Computed values

SrMg2Rh (R3m, #160) was studied in PBEsol, where its wavenumber of the lowest-lying optical phonon at the Brillouin zone centre (negative if imaginary) equals 83.18 cm^-1, its phonon resistivity ρ_ph perpendicular to c at T = 300 K equals 18.53 uOhm cm, its 300 K lattice-scattering resistivity along c equals 37.28 uOhm cm, its electron-phonon coupling strength λ equals 0.297 and its conduction-electron mean free path at 300 K equals 9.038 nm. Within r2SCAN, wurtzite BeS (P63mc) (-1% biaxial strain in the (0001) plane) is found to have an a of 3.403 Å, a cell length c of 5.684 Å, a density of 2.393 g cm⁻³, a mean distance to the closest neighbouring atom of 2.094 Å, a minimum first-shell coordination distance d_min of Be of 2.094 Å and a longest Be–neighbour distance in the first coordination sphere of 2.118 Å. Experiment gives unstrained BeS (cubic, F-43m) a density of 2.36 g/cm³ (298 K). Within evGW0@r²SCAN, K2ScInO4 (P2/m, #10) is found to have a computed smallest direct gap of 5.285 eV. Within HSE06, Zr4NiCu (P4/mmm) (remark: without LO-TO splitting) is found to have an ω_max(Γ) of 233 cm^-1. Within BEEF-vdW, Rb2MoF4Br2 (I4/mmm) is found to have a net magnetization of 0.22 μ_B/atom. Cd3MgS3Se (R3m, #160) was studied in LDA, where its computed smallest direct gap equals 1.281 eV. Ba2YK5S6 (C2/m, #12) was studied in WC (remark: doubtful: it includes the strain energy of another functional's geometry), where its enthalpy of formation equals -1.44 eV/atom. Within LAK, tin(II) telluride (P63/mmc, #194) is found to have an electronic density of states near the Fermi level (within about 0.4 eV) of 0.176 states/eV per atom. Within PBEsol, PdInNiSn2 (P3m1, #156) is found to have a bulk modulus B of 101 GPa. AlRuAs (P4/nmm, #129) was studied in HSEsol, where its V/N equals 15.4 Å³ per atom. Within HSE06, K2PbSnBi2 (P3m1) is found to have a V/N of 39.6 Å³ per atom. Within HSEsol, Ag2FeSnS4 (Fmm2) is found to have a V/N of 22.4 Å³ per atom. Measurements on Ag2FeSnS4 (I-42m) find a volume of 22.57 Å³/atom (diffraction). Within PBEsol, Y3InO6 (R3, #146) is found to have a V/N of 13.9 Å³ per atom. Within PBEsol, hexagonal-diamond germanium ((0001)-plane biaxial strain: +2.4%) is found to have a V/N of 23.8 Å³ per atom. In experiments on unstrained Ge (Fd-3m), the volume is 22.64 Å³/atom (298 K, diffraction). ZnNbF6 (P312, #149) ((0001)-plane biaxial strain: +2.4%) was studied in PBEsol, where its wavenumber of the lowest-lying optical phonon at the Brillouin zone centre (negative if imaginary) equals 109.8 cm^-1. Within r2SCAN, LuY4 (I4/m) (on the lattice of LaY4) is found to have a computed VBM–CBM gap of 0.00 eV.